First-principles data

Task: estimate the LDA result for the (0001) surface of Mo3InTe3 (P63/m) (11.4 Å film) (remark: doubtful: it includes the strain energy of another functional's geometry).
Answer: surface energy 1.02 J/m2

Q: What does SevenNet-0 (machine-learned potential) give for the (001) surface of Fe2BaSe3 (Pnma) (thickness t = 8.9 Å) (remark: not the ground state)?
A: The surface energy is 0.42 J/m2.

Q: What does PW91 give for the (11-20) surface of AlBN2 (P3m1) (8.6 Å film) (remark: doubtful: it includes the strain energy of another functional's geometry)?
A: The surface energy is 0.95 J/m2.

Task: estimate the PET-OMat-S+D3(BJ) (machine-learned potential) result for SiGe2N4 (P1).
Answer: formation energy -0.56 eV/atom

Task: estimate the r2SCAN result for double perovskite BYNO.
Answer: volume 15.1 Å³/atom
In experiments on it, the volume is 14.99 Å³/atom (diffraction).

Task: estimate the PBE+D3(BJ) result for a two-dimensional (2D) nanosheet of BiSbSeTe2 (R3m) (thickness of 2 layers).
Answer: cleavage energy 0.46 J/m2

Q: What does PBEsol give for V substituting for Cr in BaSrCr2O6 (Fm-3m) (1 in 8)?
A: The net spin moment of the cell is 1.302 μB and the largest spin moment on one atom is 1.754 μB.

Task: estimate the r2SCAN result for CrHf3N4 (P4/mmm).
Answer: lattice constant a 3.163 Å, lattice constant c 8.861 Å, density 12.05 g/cm³, mean distance to the nearest neighbour 2.155 Å and mean distance from Hf to its 6 nearest neighbours 2.237 Å